DFT results

Boltzmann equation in the hybrid HSE06 run on FeCrWO6 (P42nm, tetragonal), temperature: 300 (remark: without scattering by spins) finished: average lattice thermal conductivity at room temperature (HSE06) = 7.96 W/mK, lattice contribution to the thermal conductivity at room temperature, minimized over direction (Boltzmann equation, HSE06 hybrid functional) = 7.48 W/mK, ratio of largest to smallest principal lattice thermal conductivity at room temperature from the phonon Boltzmann equation at the HSE06 level = 1.10
Boltzmann equation in the hybrid HSE06 run on Pb2PtO6 (P42/mnm, tetragonal), temperature: 300 finished: average lattice thermal conductivity at room temperature (HSE06) = 11.3 W/mK, lattice contribution to the thermal conductivity at room temperature, minimized over direction (Boltzmann equation, HSE06 hybrid functional) = 11.06 W/mK, ratio of largest to smallest principal lattice thermal conductivity at room temperature from the phonon Boltzmann equation at the HSE06 level = 1.04, HSE06 mean relative line width of the phonon modes at room temperature from the Peierls-Boltzmann equation = 1.37 %, fractional contribution of the wave-like channel to κph at room temperature (BTE, HSE06 force constants) = 3.60 %
Boltzmann equation in the hybrid HSE06 run on Ag2InGaO4 (C2/m, monoclinic), temperature: 300 finished: average lattice thermal conductivity at room temperature (HSE06) = 13.91 W/mK, lattice contribution to the thermal conductivity at room temperature, minimized over direction (Boltzmann equation, HSE06 hybrid functional) = 9.68 W/mK, ratio of largest to smallest principal lattice thermal conductivity at room temperature from the phonon Boltzmann equation at the HSE06 level = 2.23, HSE06 average phonon linewidth-to-frequency ratio at room temperature = 2.1 %, fractional contribution of the wave-like channel to κph at room temperature (BTE, HSE06 force constants) = 2.00 %
Boltzmann equation in the hybrid HSE06 run on Cu2HgSiTe2Se2 (Fmm2, orthorhombic), temperature: 300 finished: average lattice thermal conductivity at room temperature (HSE06) = 0.895 W/mK, lattice contribution to the thermal conductivity at room temperature, minimized over direction (Boltzmann equation, HSE06 hybrid functional) = 0.73 W/mK, ratio of largest to smallest principal lattice thermal conductivity at room temperature from the phonon Boltzmann equation at the HSE06 level = 1.35, HSE06 mean relative line width of the phonon modes at room temperature from the Peierls-Boltzmann equation = 4.71 %, fractional contribution of the wave-like channel to κph at room temperature (BTE, HSE06 force constants) = 11.56 %
Boltzmann equation in the hybrid HSE06 run on YS2 (P21/c, monoclinic), temperature: 300 finished: average lattice thermal conductivity at room temperature (HSE06) = 2.83 W/mK, lattice contribution to the thermal conductivity at room temperature, minimized over direction (Boltzmann equation, HSE06 hybrid functional) = 2.68 W/mK, ratio of largest to smallest principal lattice thermal conductivity at room temperature from the phonon Boltzmann equation at the HSE06 level = 1.12, HSE06 mean relative line width of the phonon modes at room temperature from the Peierls-Boltzmann equation = 1.79 %, fractional contribution of the wave-like channel to κph at room temperature (BTE, HSE06 force constants) = 7.98 %
Boltzmann equation in the hybrid HSE06 run on AcAsO (P2221, orthorhombic), temperature: 300 finished: average lattice thermal conductivity at room temperature (HSE06) = 2.7 W/mK, lattice contribution to the thermal conductivity at room temperature, minimized over direction (Boltzmann equation, HSE06 hybrid functional) = 1.46 W/mK, ratio of largest to smallest principal lattice thermal conductivity at room temperature from the phonon Boltzmann equation at the HSE06 level = 2.39, HSE06 mean relative line width of the phonon modes at room temperature from the Peierls-Boltzmann equation = 1.72 %, fractional contribution of the wave-like channel to κph at room temperature (BTE, HSE06 force constants) = 4.95 %
Boltzmann equation in the hybrid HSE06 run on Ba2SrY2Cu2PtO10 (C2/m, monoclinic), temperature: 300 (remark: without scattering by spins) finished: average lattice thermal conductivity at room temperature (HSE06) = 3.18 W/mK, lattice contribution to the thermal conductivity at room temperature, minimized over direction (Boltzmann equation, HSE06 hybrid functional) = 2.43 W/mK, ratio of largest to smallest principal lattice thermal conductivity at room temperature from the phonon Boltzmann equation at the HSE06 level = 1.49
Boltzmann equation in the hybrid HSE06+D3 run on Bi2Sn3Te6 (R-3m, rhombohedral) (remark: k-mesh untested) finished: average lattice thermal conductivity at room temperature (HSE06) = 1.8 W/mK
Boltzmann equation in the hybrid HSE06 run on MnV2O5 (Cmcm), temperature: 300 (remark: without scattering by spins) finished: average lattice thermal conductivity at room temperature (HSE06) = 5.21 W/mK, lattice contribution to the thermal conductivity at room temperature, minimized over direction (Boltzmann equation, HSE06 hybrid functional) = 3.58 W/mK, ratio of largest to smallest principal lattice thermal conductivity at room temperature from the phonon Boltzmann equation at the HSE06 level = 1.92
Boltzmann equation in the hybrid HSE06 run on chalcopyrite ZnSnP2 (I-42d, tetragonal), temperature: 300 finished: average lattice thermal conductivity at room temperature (HSE06) = 37.67 W/mK, lattice contribution to the thermal conductivity at room temperature, minimized over direction (Boltzmann equation, HSE06 hybrid functional) = 37.06 W/mK, ratio of largest to smallest principal lattice thermal conductivity at room temperature from the phonon Boltzmann equation at the HSE06 level = 1.05, HSE06 mean relative line width of the phonon modes at room temperature from the Peierls-Boltzmann equation = 0.36 %, fractional contribution of the wave-like channel to κph at room temperature (BTE, HSE06 force constants) = 0.54 %; vs measured: thermal conductivity 4.2 W/(m K) (polycrystal, 300 K, flash thermal diffusivity)
Boltzmann equation in the hybrid HSE06 run on MgZn4O5 (Cmc21, orthorhombic), temperature: 300 finished: average lattice thermal conductivity at room temperature (HSE06) = 27.7 W/mK, lattice contribution to the thermal conductivity at room temperature, minimized over direction (Boltzmann equation, HSE06 hybrid functional) = 23.73 W/mK, ratio of largest to smallest principal lattice thermal conductivity at room temperature from the phonon Boltzmann equation at the HSE06 level = 1.36, HSE06 mean relative line width of the phonon modes at room temperature from the Peierls-Boltzmann equation = 0.89 %, fractional contribution of the wave-like channel to κph at room temperature (BTE, HSE06 force constants) = 1.39 %
Boltzmann equation in the hybrid HSE06 run on CdBeTe2 (I-42d, tetragonal), temperature: 300 finished: average lattice thermal conductivity at room temperature (HSE06) = 7.1 W/mK, lattice contribution to the thermal conductivity at room temperature, minimized over direction (Boltzmann equation, HSE06 hybrid functional) = 6.47 W/mK, ratio of largest to smallest principal lattice thermal conductivity at room temperature from the phonon Boltzmann equation at the HSE06 level = 1.15, HSE06 mean relative line width of the phonon modes at room temperature from the Peierls-Boltzmann equation = 0.80 %, fractional contribution of the wave-like channel to κph at room temperature (BTE, HSE06 force constants) = 1.00 %
Boltzmann equation in the hybrid HSE06 run on K3NdSb2O6 (P-3, trigonal), temperature: 300 finished: average lattice thermal conductivity at room temperature (HSE06) = 1.08 W/mK, lattice contribution to the thermal conductivity at room temperature, minimized over direction (Boltzmann equation, HSE06 hybrid functional) = 0.69 W/mK, ratio of largest to smallest principal lattice thermal conductivity at room temperature from the phonon Boltzmann equation at the HSE06 level = 1.83, HSE06 mean relative line width of the phonon modes at room temperature from the Peierls-Boltzmann equation = 7.08 %, fractional contribution of the wave-like channel to κph at room temperature (BTE, HSE06 force constants) = 28.68 %
Boltzmann equation in the hybrid HSE06 run on MgHg4Te5 (I-4), temperature: 300 finished: average lattice thermal conductivity at room temperature (HSE06) = 1.08 W/mK, lattice contribution to the thermal conductivity at room temperature, minimized over direction (Boltzmann equation, HSE06 hybrid functional) = 1.03 W/mK, ratio of largest to smallest principal lattice thermal conductivity at room temperature from the phonon Boltzmann equation at the HSE06 level = 1.07, HSE06 mean relative line width of the phonon modes at room temperature from the Peierls-Boltzmann equation = 6.38 %, fractional contribution of the wave-like channel to κph at room temperature (BTE, HSE06 force constants) = 8.05 %
Boltzmann equation in the hybrid HSE06 run on La4AuTe3 (Pm-3m, cubic), temperature: 300 (remark: without scattering by electrons; metallic, and in good metals electrons carry most of the heat; the lattice part leaves out scattering by electrons, so may be too high) finished: average lattice thermal conductivity at room temperature (HSE06) = 7.89 W/mK, lattice contribution to the thermal conductivity at room temperature, minimized over direction (Boltzmann equation, HSE06 hybrid functional) = 7.89 W/mK, ratio of largest to smallest principal lattice thermal conductivity at room temperature from the phonon Boltzmann equation at the HSE06 level = 1.00
Boltzmann equation in the hybrid HSE06 run on Mg3ZnS4 (Pmn21, orthorhombic), temperature: 300 finished: average lattice thermal conductivity at room temperature (HSE06) = 13.81 W/mK, lattice contribution to the thermal conductivity at room temperature, minimized over direction (Boltzmann equation, HSE06 hybrid functional) = 12.83 W/mK, ratio of largest to smallest principal lattice thermal conductivity at room temperature from the phonon Boltzmann equation at the HSE06 level = 1.12, HSE06 mean relative line width of the phonon modes at room temperature from the Peierls-Boltzmann equation = 0.80 %, fractional contribution of the wave-like channel to κph at room temperature (BTE, HSE06 force constants) = 1.44 %
Boltzmann equation in the hybrid HSE06 run on Ca2MnSnO6 (P21/c, monoclinic), temperature: 300 (remark: without scattering by spins) finished: average lattice thermal conductivity at room temperature (HSE06) = 6.31 W/mK, lattice contribution to the thermal conductivity at room temperature, minimized over direction (Boltzmann equation, HSE06 hybrid functional) = 5.91 W/mK, ratio of largest to smallest principal lattice thermal conductivity at room temperature from the phonon Boltzmann equation at the HSE06 level = 1.19
Boltzmann equation in the hybrid HSE06 run on Ca2BiMnO6 (P21/c, monoclinic), temperature: 300 (remark: without scattering by spins) finished: average lattice thermal conductivity at room temperature (HSE06) = 2.15 W/mK, lattice contribution to the thermal conductivity at room temperature, minimized over direction (Boltzmann equation, HSE06 hybrid functional) = 1.99 W/mK, ratio of largest to smallest principal lattice thermal conductivity at room temperature from the phonon Boltzmann equation at the HSE06 level = 1.13
Boltzmann equation in the hybrid HSE06 run on MgZnS2 (Pna21, orthorhombic), temperature: 300 finished: average lattice thermal conductivity at room temperature (HSE06) = 12.83 W/mK, lattice contribution to the thermal conductivity at room temperature, minimized over direction (Boltzmann equation, HSE06 hybrid functional) = 12.29 W/mK, ratio of largest to smallest principal lattice thermal conductivity at room temperature from the phonon Boltzmann equation at the HSE06 level = 1.09, HSE06 mean relative line width of the phonon modes at room temperature from the Peierls-Boltzmann equation = 1.01 %, fractional contribution of the wave-like channel to κph at room temperature (BTE, HSE06 force constants) = 1.34 %
Boltzmann equation in the hybrid HSE06 run on Sc2SiTe (I41/amd, tetragonal), temperature: 300 (remark: without scattering by electrons; metallic, and in good metals electrons carry most of the heat; the lattice part leaves out scattering by electrons, so may be too high) finished: average lattice thermal conductivity at room temperature (HSE06) = 10.71 W/mK, lattice contribution to the thermal conductivity at room temperature, minimized over direction (Boltzmann equation, HSE06 hybrid functional) = 6.57 W/mK, ratio of largest to smallest principal lattice thermal conductivity at room temperature from the phonon Boltzmann equation at the HSE06 level = 1.94
Boltzmann equation in the hybrid HSE06 run on Ho3CoO6 (R-3, rhombohedral), temperature: 300 finished: average lattice thermal conductivity at room temperature (HSE06) = 11.1 W/mK, lattice contribution to the thermal conductivity at room temperature, minimized over direction (Boltzmann equation, HSE06 hybrid functional) = 8.97 W/mK, ratio of largest to smallest principal lattice thermal conductivity at room temperature from the phonon Boltzmann equation at the HSE06 level = 1.36, HSE06 mean relative line width of the phonon modes at room temperature from the Peierls-Boltzmann equation = 1.32 %, fractional contribution of the wave-like channel to κph at room temperature (BTE, HSE06 force constants) = 2.65 %
Boltzmann equation in the hybrid HSE06 run on Li2ZnF4 (Imma, orthorhombic), temperature: 300 finished: average lattice thermal conductivity at room temperature (HSE06) = 3.6 W/mK, lattice contribution to the thermal conductivity at room temperature, minimized over direction (Boltzmann equation, HSE06 hybrid functional) = 3.13 W/mK, ratio of largest to smallest principal lattice thermal conductivity at room temperature from the phonon Boltzmann equation at the HSE06 level = 1.42, HSE06 mean relative line width of the phonon modes at room temperature from the Peierls-Boltzmann equation = 7.02 %, fractional contribution of the wave-like channel to κph at room temperature (BTE, HSE06 force constants) = 18.80 %
Boltzmann equation in the hybrid HSE06 run on CuNiMnO4 (P4122), temperature: 300 (remark: without scattering by spins) finished: average lattice thermal conductivity at room temperature (HSE06) = 3 W/mK, lattice contribution to the thermal conductivity at room temperature, minimized over direction (Boltzmann equation, HSE06 hybrid functional) = 2.60 W/mK, ratio of largest to smallest principal lattice thermal conductivity at room temperature from the phonon Boltzmann equation at the HSE06 level = 1.48
Boltzmann equation in the hybrid HSE06 run on ZnTe, temperature: 300 finished: average lattice thermal conductivity at room temperature (HSE06) = 17.32 W/mK, lattice contribution to the thermal conductivity at room temperature, minimized over direction (Boltzmann equation, HSE06 hybrid functional) = 17.32 W/mK, ratio of largest to smallest principal lattice thermal conductivity at room temperature from the phonon Boltzmann equation at the HSE06 level = 1.00, HSE06 mean relative line width of the phonon modes at room temperature from the Peierls-Boltzmann equation = 0.99 %, fractional contribution of the wave-like channel to κph at room temperature (BTE, HSE06 force constants) = 0.68 %; vs measured: thermal conductivity 0.18 W/(cm K) (300 K, lattice part)
Boltzmann equation in the hybrid HSE06 run on AgCdGaTe3 (C222, orthorhombic), temperature: 300 finished: average lattice thermal conductivity at room temperature (HSE06) = 2.1 W/mK, lattice contribution to the thermal conductivity at room temperature, minimized over direction (Boltzmann equation, HSE06 hybrid functional) = 1.94 W/mK, ratio of largest to smallest principal lattice thermal conductivity at room temperature from the phonon Boltzmann equation at the HSE06 level = 1.15, HSE06 mean relative line width of the phonon modes at room temperature from the Peierls-Boltzmann equation = 2.73 %, fractional contribution of the wave-like channel to κph at room temperature (BTE, HSE06 force constants) = 5.36 %
Boltzmann equation in the hybrid HSE06 run on MgZn4Te5 (I-4), temperature: 300 finished: average lattice thermal conductivity at room temperature (HSE06) = 13.95 W/mK, lattice contribution to the thermal conductivity at room temperature, minimized over direction (Boltzmann equation, HSE06 hybrid functional) = 13.95 W/mK, ratio of largest to smallest principal lattice thermal conductivity at room temperature from the phonon Boltzmann equation at the HSE06 level = 1.00, HSE06 mean relative line width of the phonon modes at room temperature from the Peierls-Boltzmann equation = 1.00 %, fractional contribution of the wave-like channel to κph at room temperature (BTE, HSE06 force constants) = 0.85 %
Boltzmann equation in the hybrid HSE06 run on Mn3(AsO4)2 (I-4), temperature: 300 (remark: without scattering by spins) finished: average lattice thermal conductivity at room temperature (HSE06) = 1.42 W/mK, lattice contribution to the thermal conductivity at room temperature, minimized over direction (Boltzmann equation, HSE06 hybrid functional) = 0.97 W/mK, ratio of largest to smallest principal lattice thermal conductivity at room temperature from the phonon Boltzmann equation at the HSE06 level = 1.68
Boltzmann equation in the hybrid HSE06 run on Sc2GeTe4 (C2/m, monoclinic), temperature: 300 finished: average lattice thermal conductivity at room temperature (HSE06) = 1.08 W/mK, lattice contribution to the thermal conductivity at room temperature, minimized over direction (Boltzmann equation, HSE06 hybrid functional) = 0.77 W/mK, ratio of largest to smallest principal lattice thermal conductivity at room temperature from the phonon Boltzmann equation at the HSE06 level = 1.88, HSE06 mean relative line width of the phonon modes at room temperature from the Peierls-Boltzmann equation = 6.17 %, fractional contribution of the wave-like channel to κph at room temperature (BTE, HSE06 force constants) = 18.71 %
Boltzmann equation in the hybrid HSE06 run on Th2(CN2)N2 (P-3m1, trigonal), temperature: 300 finished: average lattice thermal conductivity at room temperature (HSE06) = 8.7 W/mK, lattice contribution to the thermal conductivity at room temperature, minimized over direction (Boltzmann equation, HSE06 hybrid functional) = 4.88 W/mK, ratio of largest to smallest principal lattice thermal conductivity at room temperature from the phonon Boltzmann equation at the HSE06 level = 2.17, HSE06 mean relative line width of the phonon modes at room temperature from the Peierls-Boltzmann equation = 3.00 %, fractional contribution of the wave-like channel to κph at room temperature (BTE, HSE06 force constants) = 4.00 %
Boltzmann equation in the hybrid HSE06 run on CdInAsS (Pmn21), temperature: 300 finished: average lattice thermal conductivity at room temperature (HSE06) = 12.59 W/mK, lattice contribution to the thermal conductivity at room temperature, minimized over direction (Boltzmann equation, HSE06 hybrid functional) = 11.37 W/mK, ratio of largest to smallest principal lattice thermal conductivity at room temperature from the phonon Boltzmann equation at the HSE06 level = 1.21, HSE06 mean relative line width of the phonon modes at room temperature from the Peierls-Boltzmann equation = 1.08 %, fractional contribution of the wave-like channel to κph at room temperature (BTE, HSE06 force constants) = 0.51 %
Boltzmann equation in the hybrid HSE06 run on θ-Al2O3 (C2/m), temperature: 300 finished: average lattice thermal conductivity at room temperature (HSE06) = 36.89 W/mK, lattice contribution to the thermal conductivity at room temperature, minimized over direction (Boltzmann equation, HSE06 hybrid functional) = 27.42 W/mK, ratio of largest to smallest principal lattice thermal conductivity at room temperature from the phonon Boltzmann equation at the HSE06 level = 1.78, HSE06 mean relative line width of the phonon modes at room temperature from the Peierls-Boltzmann equation = 0.73 %, fractional contribution of the wave-like channel to κph at room temperature (BTE, HSE06 force constants) = 1.22 %; vs measured: Al2O3 (α, R-3c): thermal conductivity 35 W/(m K) (ceramic, 273 K)
Boltzmann equation in the hybrid HSE06 run on Nd2MgNiO6 (R-3, rhombohedral), temperature: 300 finished: average lattice thermal conductivity at room temperature (HSE06) = 2.34 W/mK, lattice contribution to the thermal conductivity at room temperature, minimized over direction (Boltzmann equation, HSE06 hybrid functional) = 2.22 W/mK, ratio of largest to smallest principal lattice thermal conductivity at room temperature from the phonon Boltzmann equation at the HSE06 level = 1.16, HSE06 average phonon linewidth-to-frequency ratio at room temperature = 3.8 %, fractional contribution of the wave-like channel to κph at room temperature (BTE, HSE06 force constants) = 16.23 %